Q: What does HSEsol give for PtZnF₆ (space group R3̄) (cell parameters taken from NiPtF₆)?
A: The calculated smallest direct gap is 4.181 eV.

Task: estimate the DFT (PBE) result for Al3Sb2As (space group P3m1).
Answer: volume 28.0 Å³ per atom

Task: estimate the rev-vdW-DF2 result for Mo₃WTe₈ (space group Pmm2) (+1% strain along the [100] axis, no transverse cell relaxation).
Answer: energy relative to the unstrained cell 0.903 meV/atom and uniaxial stress, positive in tension 1.222 GPa

Q: What does DFT (PBE) give for Ni₃Fe₂ (space group I4/mmm)?
A: The net magnetic moment is 1.49 μB per atom.
When Fe0.4Ni0.6 (alloy, Fm-3m) is measured, the saturation moment per atom is 1.5 μB (magnetisation).

Q: What does r2SCAN+rVV10 give for TaNbGe4 (space group F222) (remark: doubtful: it includes the strain energy of another functional's geometry)?
A: The formation energy is -0.26 eV per atom.

Task: estimate the PBE+D3(BJ) result for CdSnO2 (space group P4mm).
Answer: calculated band gap 0.52 eV

Q: What does PET-OMat-S (machine-learned potential) give for Ni2Cu3Al2 (space group R3m) (-1% biaxial strain in the (0001) plane)?
A: The volume is 12.2 Å³ per atom.

Task: estimate the r2SCAN+D3(BJ)-ATM+SOC result for ZrLi₂TeO₆ (space group R3) (biaxially strained by +1.6% in the (0001) plane) (remark: doubtful).
Answer: hole mass (harmonic mean over directions) 2.248 m_e

Q: What does hybrid DFT (HSE06) give for CuThKS₃ (space group Cmcm)?
A: The calculated band gap is 3.00 eV.
When it is measured, the band gap is 2.95 eV (optical measurement).

Task: estimate the r2SCAN+D3(BJ) result for GaTlSeTe (space group P3m1) (remark: doubtful: it includes the strain energy of another functional's geometry).
Answer: formation energy -0.30 eV per atom

Task: estimate the DFT (LDA) result for Al₅P₂As₂Sb (space group Imm2) (remark: doubtful).
Answer: hole mass (harmonic mean over directions) 0.395 m_e

Task: estimate the RPBE result for W₃NbS₈ (space group P6̄m2) (-2% axial strain in the [0001] direction).
Answer: density of states within about 0.4 eV of the Fermi level 0.186 states/eV per atom

Task: estimate the DFT (LDA) result for Al₅Ga₃As₈ (space group P3m1) (biaxially strained by -2.4% in the (112̄0) plane).
Answer: mean electron effective mass 0.13 electron masses

Q: What does GFN1-xTB (tight binding) give for NbSi7C8 (space group P3m1)?
A: The volume is 11.6 Å³ per atom.

Q: What does WC give for Ta₅ZrC₆ (space group P2/m) (biaxially strained by -2% in the (001) plane)?
A: The calculated band gap is 0.00 eV.

Task: estimate the DFT (LDA) result for Al₄GaSb₅ (space group R3m) (biaxially strained by -0.75% in the (0001) plane).
Answer: mean electron effective mass 0.08 electron masses